hexagonal diamond Si in P63/mmc; DFT-PBEsol; average volume per atom: 20 A^3/atom [lab value: Si (Fd-3m): volume 20.02 Å³/atom (diffraction)]
SrHf3O6 in P4/mmm; MACE-MPA-0 (machine-learned potential); average volume per atom: 14 A^3/atom
Rb3CoF6 in I4/mmm; PET-OMat-S (machine-learned potential); average volume per atom: 19 A^3/atom
NbMoN2 in Cm, +2% biaxial strain in the (001) plane; PET-MAD-S 1.6 (machine-learned potential); average volume per atom: 11 A^3/atom
CaLu2FeO6 in R-3; DFT-PBEsol; average volume per atom: 12 A^3/atom
corundum V2O3; PET-OMat-S (machine-learned potential) (remark: doubtful: it relaxed to a cell whose proportions differ from the given one's by over 8%); average volume per atom: 11 A^3/atom [lab value: volume 9.91 Å³/atom (diffraction)]
alpha-NiS in P63/mmc, +2.4% biaxial strain in the (11-20) plane; DFT-PBEsol; average volume per atom: 13 A^3/atom [lab value: unstrained NiS (P63/mmc): volume 13.71 Å³/atom (300 K, diffraction)]
Hf3ZrO8 in Pm-3m; MACE-MPA-0 (machine-learned potential); average volume per atom: 11 A^3/atom
Sr2BiTaO6 in Amm2, -2% biaxial strain in the (010) plane; WC; average volume per atom: 16 A^3/atom
Sn4PtSe10 in P-3m1, +2% uniaxial strain along [11-20]; rev-vdW-DF2; average volume per atom: 25 A^3/atom
Au3Ag in Pmmn; DFT-r2SCAN; average volume per atom: 18 A^3/atom
Cd3HgS4 in P-43m; DFT (LDA); average volume per atom: 24 A^3/atom
AlBN2 in Pmm2; DFT (LDA); average volume per atom: 11 A^3/atom
GeSi2N4 in P21/m, +1% uniaxial strain along [001]; SevenNet-0 (machine-learned potential); average volume per atom: 11 A^3/atom
Ba4BiSb in I4mm, -3% biaxial strain in the (001) plane; DFT-PBEsol; average volume per atom: 40 A^3/atom
ZrHf2TiSi4 in Pmm2; DFT-PBE; average volume per atom: 17 A^3/atom
Pb3O2Se in I4/mmm; DFT-PBEsol; average volume per atom: 22 A^3/atom
15R-ZnS in R3m, at 9 GPa; Stillinger-Weber (force field); average volume per atom: 18 A^3/atom [lab value: ZnS (15-layer polytype, R3m) at ambient pressure: volume 19.85 Å³/atom (diffraction)]
La2LuNbO7 in Ama2; DFT (LDA); average volume per atom: 13 A^3/atom
AgMnTiO4 in Pnma; PBE+U; average volume per atom: 12 A^3/atom
cubic BaSnO3; LAK; average volume per atom: 14 A^3/atom [lab value: volume 13.87 Å³/atom (diffraction)]
Pd5Co3Ni2 in Cmmm; DFT-PBE; average volume per atom: 13 A^3/atom
ZrSeS in Imma; SCAN; average volume per atom: 25 A^3/atom
Si5C3 in Pm, -1% uniaxial strain along [100]; DFT-PBEsol; average volume per atom: 13 A^3/atom
V3Re7 in P3m1; DFT-r2SCAN; average volume per atom: 14 A^3/atom
ZnSnPSb in Pmm2; DFT-r2SCAN; average volume per atom: 27 A^3/atom
Sr6PbSnO2 in P4/mmm, +2% uniaxial strain along [100]; MACE-MPA-0+D3(BJ) (machine-learned potential); average volume per atom: 27 A^3/atom
GaAl3Sb4 in Pmm2, at 8 GPa; PET-OMAD-S (machine-learned potential); average volume per atom: 21 A^3/atom
Co3Sn3Si in Cm; DFT-PBEsol; average volume per atom: 16 A^3/atom
SiGe in P3m1; LAK; average volume per atom: 22 A^3/atom
Ga4B3P7 in Cm; PET-OMAD-S (machine-learned potential); average volume per atom: 16 A^3/atom
gamma-CuI; RPBE+U; average volume per atom: 30 A^3/atom [lab value: volume 27.74 Å³/atom (diffraction)]